Computed values

We ran r2SCAN+rVV10 on lead iodide (PbI$_2$) (Fd-3m) (remark: without LO-TO splitting) and found that its ω$_{max}$(Γ) is 115 cm^-1. When PbI2 (layered hexagonal, P-3m1) is measured, the highest zone-centre phonon is 94.1 cm⁻¹ (film, 300 K, Raman).
When NbO$_2$(ClO$_2$) (P2$_1$) is calculated with r2SCAN+D4 (remark: without LO-TO splitting), the ω$_{max}$(Γ) is 933 cm^-1.
When Tl2GeF6 (R3) is calculated with r2SCAN (remark: without LO-TO splitting), the ω$_{max}$(Γ) is 606 cm^-1.
When AsPO$_4$ (Cc) is calculated with r2SCAN (remark: without LO-TO splitting), the ω$_{max}$(Γ) is 1184 cm^-1.
We ran r2SCAN+rVV10 on sodium tantalate (NaTaO$_3$) (R3c) (remark: without LO-TO splitting) and found that its ω$_{max}$(Γ) is 959 cm^-1.
When KHgSnF6 (P1) is calculated with r2SCAN (remark: without LO-TO splitting), the ω$_{max}$(Γ) is 615 cm^-1.
When RbNi2Se3 (R-3m) is calculated with r2SCAN+rVV10 (remark: without LO-TO splitting), the ω$_{max}$(Γ) is 295 cm^-1.
We ran r2SCAN+rVV10 on Ra$_2$LaI$_2$Br$_5$ (P2$_1$/m) (remark: without LO-TO splitting) and found that its ω$_{max}$(Γ) is 152 cm^-1.
We ran r2SCAN+rVV10 on As2TeS2 (P21/c) (remark: without LO-TO splitting) and found that its ω$_{max}$(Γ) is 374 cm^-1.
When scandium vanadate (ScVO$_4$) (P2/c) is calculated with r2SCAN+rVV10 (remark: without LO-TO splitting), the ω$_{max}$(Γ) is 868 cm^-1. When ScVO4 (I41/a) is measured, the highest zone-centre phonon is 826.1 cm⁻¹ (powder, Raman).
When aluminum phosphate (AlPO$_4$) (C222$_1$) is calculated with r2SCAN+rVV10 (remark: without LO-TO splitting), the ω$_{max}$(Γ) is 1210 cm^-1.
When Cs$_2$S$_2$O$_3$·H$_2$O (C2/m) is calculated with r2SCAN+rVV10 (remark: without LO-TO splitting), the ω$_{max}$(Γ) is 3482 cm^-1.
We ran PBEsol on potassium tetrafluoroborate (KBF$_4$) (I-42m) (remark: without LO-TO splitting) and found that its ω$_{max}$(Γ) is 1030 cm^-1.
When Rb$_2$TiMo$_3$O$_{12}$ (R32) is calculated with r2SCAN (remark: without LO-TO splitting), the ω$_{max}$(Γ) is 943 cm^-1.
We ran r2SCAN on gurimite (barium orthovanadate) (remark: without LO-TO splitting) and found that its ω$_{max}$(Γ) is 872 cm^-1.
We ran r2SCAN+rVV10 on NaBePdBr5 (Pm) (remark: without LO-TO splitting) and found that its ω$_{max}$(Γ) is 556 cm^-1.
When germanium monosulfide (GeS) (P6$_3$mc) is calculated with r2SCAN (remark: without LO-TO splitting), the ω$_{max}$(Γ) is 391 cm^-1.
We ran r2SCAN on Tl$_2$CdSnSe$_4$ (I-42m) (remark: without LO-TO splitting) and found that its ω$_{max}$(Γ) is 239 cm^-1.
We ran r2SCAN+rVV10 on BiInTe$_3$ (R3m) (remark: without LO-TO splitting) and found that its ω$_{max}$(Γ) is 196 cm^-1.
When NaLi4I5 (Cmc21) is calculated with r2SCAN+rVV10 (remark: without LO-TO splitting), the ω$_{max}$(Γ) is 330 cm^-1.
We ran r2SCAN on cadmium thiocyanate (Cd(SCN)$_2$) (P2$_1$/c) (remark: without LO-TO splitting) and found that its ω$_{max}$(Γ) is 2115 cm^-1.
When bixbyite scandium oxide is calculated with r2SCAN (remark: without LO-TO splitting), the ω$_{max}$(Γ) is 667 cm^-1. Measurements on it find a highest zone-centre phonon of 669 cm⁻¹ (powder, Raman).
We ran r2SCAN on silver bismuth sulfide (AgBiS$_2$) (R-3m) (remark: without LO-TO splitting) and found that its ω$_{max}$(Γ) is 253 cm^-1.
We ran r2SCAN on ScTiTaO$_6$ (C2/m) (remark: without LO-TO splitting) and found that its ω$_{max}$(Γ) is 841 cm^-1.